First-principles data

r²SCAN gives the (001) surface of Zn2WO4 (C2/c) (10.8 Å film) (remark: doubtful: the cells may differ in a second way, such as a distortion that only some of them made, so their differences needn't come from the stated change) a surface energy γ of 0.9 J/m^2. PBEsol predicts that Lu substituting for La (site 1 of 2) in La2TaNbO8 (P2) (1 in 4) has a ΔE$_{sub}$ of 0.4 eV. PBEsol predicts that a slab model of the (100) surface of V$_4$Rh$_5$ (~8 Å thick ({110} of the parent cubic lattice), outermost Rh replaced by Ru) has a near-Fermi-level density of states (DOS, window half-width ≈ 0.2 eV) of 1.027 states/eV per atom. rev-vdW-DF2 gives the neutral S$_\text{i}$ defect in demicheleite-(I) (BiSI) (Pnma) (relative to the pure elements, supercell of 24 atoms) a defect formation enthalpy ΔH$_f$ of 1.2 eV. PBEsol gives NpBr$_3$(0001) (P6$_3$/m) (6.5 Å thick film) an average nearest-neighbor distance ⟨d$_{NN}$⟩ of 2.879 angstrom, a film thickness (nucleus to nucleus) of 4.749 angstrom and a closest atom–atom distance of 2.836 angstrom. LDA predicts that In substituting for Pt in WPt2 (Immm) (25% In) has a near-Fermi-level density of states (DOS, window half-width ≈ 0.4 eV) of 0.625 states/eV per atom. PET-OMat-S (machine-learned potential) predicts that the Ge$_\text{Ga}$ defect (site 4 of 4) in Ga$_4$Al$_2$PSb$_5$ (P3m1) (sublattice concentration 1/12) has a ΔE$_{sub}$ of 0.8 eV. r²SCAN gives the Y$_\text{Mo}$ defect in MoP$_2$ (Cmc2$_1$) (sublattice concentration 1/12) an a of 3.214 angstrom, a b lattice parameter of 11.30 angstrom, a lattice parameter c of 5.031 angstrom, an avg. dopant–NN distance (7 neighbors) of 2.668 angstrom and a per-atom volume change ΔV/V$_0$ of 3.129 %. vdW-DF2 gives Cl substituting for O (next to 1 Hf and 1 Zr) in Ba3Hf2ZrO9 (P-3m1) (1 in 18) (remark: doubtful: it includes the strain energy of another functional's geometry) a ΔE$_{sub}$ of 4.4 eV. LDA gives Mg$_3$Hf$_2$(11$\bar{2}$0) (R$\bar{3}$m) (6.3 Å thick film) a work function φ of 3.0 eV. PBEsol predicts that BaCuSn$_3$(100) (I4mm) (9.8 Å thick film) has an average nearest-neighbor distance ⟨d$_{NN}$⟩ of 2.798 angstrom, a film thickness (nucleus to nucleus) of 7.449 angstrom and a closest atom–atom distance of 2.543 angstrom. PBEsol gives a neutral In-on-Ir antisite in Y5Ir2In4 (Pbam) (44-atom cell, from the pure elements) a defect formation enthalpy ΔH$_f$ of 1.0 eV. PBEsol+D3+SOC predicts that In$_2$Ga$_2$S$_3$Se (Cm) has a calculated minimum direct band gap of 0.886 eV. HSE06 predicts that tetragonal InTe has a calculated maximum gap around the Fermi energy of 0.364 eV and a calculated gap between the highest occupied and lowest unoccupied levels of 0.364 eV. In the lab, it shows a band gap of 0.4 eV (tetragonal TlSe-type, 77 K, scanning tunnelling spectroscopy). r²SCAN gives P substituting for C in Sc2ZrAlC (P4/mmm) (1 in 6) a ΔE$_{sub}$ of 0.5 eV. PBEsol predicts that CoNiSi(001) (Pnma) (10.5 Å thick film) has a surface energy γ of 2.5 J/m^2. r²SCAN predicts that EuZn$_2$Ga$_2$ (P4/nmm) (remark: doubtful) has a near-Fermi-level density of states (DOS, window half-width ≈ 0.4 eV) of 1.337 states/eV per atom. r2SCAN+D3(BJ)-ATM gives O substituting for C (next to 3 Hf and 3 W) in Hf2Nb2WC5 (R3m) (1 in 20) a ΔE$_{sub}$ of -3.1 eV. r2SCAN+D3(BJ)-ATM predicts that BaMg$_2$AgGa (I4mm) has a near-Fermi-level density of states (DOS, window half-width ≈ 0.4 eV) of 0.593 states/eV per atom. PBEsol predicts that ordered Mg$_{0.75}$Hg$_{0.25}$Se (P$\bar{4}$3m) has a low-frequency dielectric constant of 10. HSE12 predicts that HfRhZn$_2$ (Cmm2) has a calculated band gap of 0.0 eV. HSE06 predicts that the neutral Hf$_\text{i}$ defect in HfAs (R3m) (calculated in a cell of 28 atoms) has a near-Fermi-level density of states (DOS, window half-width ≈ 0.4 eV) of 0.333 states/eV per atom. r²SCAN predicts that the Co$_\text{Pd}$ defect in SrMgPdSi$_2$ (I$\bar{4}$m2) (sublattice concentration 1/5) has an a of 4.267 angstrom, a lattice parameter c of 10.81 angstrom, an avg. dopant–NN distance (4 neighbors) of 2.502 angstrom and a per-atom volume change ΔV/V$_0$ of -0.538 %. r²SCAN predicts that antifluorite Mg2Ge (Fm-3m) has a heat of formation of -0.4 eV/atom. In the lab, it shows a formation enthalpy of -27.53 kcal/mol (298 K). MACE-MPA-0 (machine-learned potential) gives a neutral In vacancy in a sheet of InCrS3 (20-atom cell, from the pure elements) a defect formation enthalpy ΔH$_f$ of 2.8 eV. PBEsol gives Y$_2$CoNi$_3$Ge$_4$ (P$\bar{4}$m2) a net magnetization of 0.1 μB/atom. PBEsol+DMFT gives BaVAsO$_6$ (P312) a maximum PM-phase persistent d-shell moment of 0.026 μ_B and a largest instantaneous d-shell moment m$_{inst}$ of 1.430 μ_B. r2SCAN+D3(BJ) predicts that the (100) surface of CaZn3Al (I4mm) (10.4 Å film) has a surface energy γ of 1.2 J/m^2. HSE06 gives CuTiGe(010) (Pnma) (3.8 Å thick film) a work function φ of 4.2 eV. r²SCAN gives Mg$_3$BeGe$_4$P$_8$ (C2) a hole conductivity effective mass (directional harmonic mean) of 0.321 m_0, a median energy of optical transitions of 4.698 eV and a MgGeP$_2$–BeGeP$_2$ mixing energy (I$\bar{4}$2d endmembers as reference) of 40.01 meV/atom. PET-OMat-S (machine-learned potential) gives CdZn$_3$Se$_2$Te$_2$(11$\bar{2}$0) (R3m) (8.4 Å thick film) a surface energy γ of 0.2 J/m^2. PET-OMat-S (machine-learned potential) predicts that Sr$_2$La$_6$Li$_3$Mg (I4mm) has a heat of formation of 0.1 eV/atom.